First-principles data

hybrid DFT (HSE06) predicts that LiInTe2 (space group P-3m1) (+1.5% uniaxial deformation along [11-20]) has a volume of 27.1 Å³/atom.
hybrid DFT (HSE06) predicts that Ge6SiO8 (space group F-43m) has a volume of 16.2 Å³/atom.
GFN1-xTB (tight binding) gives Al3InP3As (space group Pmm2) a volume of 22.6 Å³/atom.
PET-OMat-S (machine-learned potential) predicts that CaLaAgTe3 (space group P21/m) has a volume of 32.0 Å³/atom.
DFT-PBEsol gives calcite CaCO3 (space group R-3c) a volume of 12.2 Å³/atom. When it is measured, the volume is 12.20 Å³/atom (diffraction).
DFT (LDA) predicts that GaCl2I (space group C2/m) has a volume of 30.7 Å³/atom.
DFT-PBEsol predicts that BAlAs2 (space group Pmm2) (under biaxial strain of -1.5% in the (001) plane) has a volume of 17.5 Å³/atom.
PET-OMAD-S (machine-learned potential) predicts that AlSb (space group F-43m) has a volume of 29.1 Å³/atom. As measured, it has a volume of 28.86 Å³/atom (diffraction).
DFT (r2SCAN) gives HfV2In4 (space group I4/mmm) a volume of 19.2 Å³/atom.
DFT-PBEsol predicts that TiTaWRh (space group F-43m) has a volume of 15.5 Å³/atom.
HSEsol gives CrCuTe4 (space group P2/m) (under biaxial strain of -3% in the (100) plane) a volume of 24.6 Å³/atom.
SOGGA predicts that YScInGa (space group F-43m) has a volume of 21.8 Å³/atom.
DFT (LDA) gives Ga4AsSb3 (space group I-42m) a volume of 26.3 Å³/atom.
DFT (r2SCAN) gives PtSiS (space group Pca21) (15 GPa) a volume of 15.1 Å³/atom.
r2SCAN+rVV10 predicts that BeSe (space group P4/nmm) has a volume of 18.7 Å³/atom.
DFT-PBEsol predicts that Nb2CrZn (space group P4/mmm) has a volume of 15.0 Å³/atom.
DFT-PBEsol predicts that Hg3NI3 (space group Pm) has a volume of 30.2 Å³/atom.
rSCAN predicts that GaAl2P2As (space group I-4m2) (+3% uniaxial deformation along [110]) has a volume of 21.5 Å³/atom.
DFT (LDA) predicts that YSCl (space group Pmmn) has a volume of 24.4 Å³/atom.
r2SCAN+SOC predicts that CaIn2GaAl (space group I-4m2) has a volume of 24.3 Å³/atom.
DFT-PBEsol gives NiGaSb (space group R-3m) a volume of 17.6 Å³/atom.
PET-OMAD-S (machine-learned potential) gives LaScNi2Sn2 (space group P-3m1) a volume of 20.3 Å³/atom.
DFT (r2SCAN) gives Ru2CoAl3 (space group Cmmm) a volume of 12.7 Å³/atom.
MACE-MPA-0 (machine-learned potential) gives Ba3MgO4 (space group Pm-3m) a volume of 19.7 Å³/atom.
WC gives hcp Li a volume of 20.3 Å³/atom. Experiment gives it a volume of 21.34 Å³/atom (78 K, diffraction).
PET-OMAD-S (machine-learned potential) predicts that Al2PSb (space group R3m) (at 2 GPa) has a volume of 23.7 Å³/atom.
hybrid DFT (HSE06) predicts that ZnBiO2I (space group I4mm) has a volume of 20.2 Å³/atom.
PET-OMat-S (machine-learned potential) gives Ca2RuGa3 (space group R-3m) a volume of 19.4 Å³/atom.
PET-OMat-S (machine-learned potential) predicts that MoCr5 (space group C2/m) has a volume of 12.3 Å³/atom.
vdW-DF2 gives AlGaO2 (space group Cc) a volume of 16.2 Å³/atom.
DFT (r2SCAN) gives Ca4S3Se (space group P4/mmm) (1.5 GPa) a volume of 23.3 Å³/atom.
HSEsol+SOC predicts that NbO (space group Pm-3m) (+3% biaxial strain in the (110) plane) has a volume of 12.6 Å³/atom. In experiments on unstrained NbO (Pm-3m), the volume is 12.44 Å³/atom (diffraction).